Crystal & Space group & Case & observed & Functional & Remark & Computed band gap [eV] \\
\hline
ZrS2 & P63mc & sheet, 2 layers & bulk ZrS2 (P-3m1): band gap 1.78 eV (single crystal, optical absorption) & HSE06@PBE & - & 2.02 \\
MoSSe & P-3m1 & - & MoSSe (P3m1): optical gap 1.68 eV (film, 1 layer, photoluminescence) & DFT-LDA & - & 0.49 \\
cesium hexafluorobismuthate (CsBiF$_6$) & R-3 & (11-20) face, 8.0 Å film & - & HSE06@PBE & - & 5.57 \\
In$_2$SbBi & R3m & - & - & HSE06 hybrid DFT & - & 0.00 \\
(001) ramsdellite manganese dioxide surface & - & 4.6 Å film & bulk MnO2 (β, P42/mnm): band gap 0.26 eV & DFT (PBEsol) & not the ground state & 0.57 \\
Tc$_2$KRbO$_8$ & I-4 & - & - & HSEsol & - & 4.84 \\
Cu$_3$In$_2$ScO$_6$ & C2/m & - & - & DFT (PBEsol) & - & 1.09 \\
TiCoSi & Pnma & - & - & rev-vdW-DF2 & - & 0.00 \\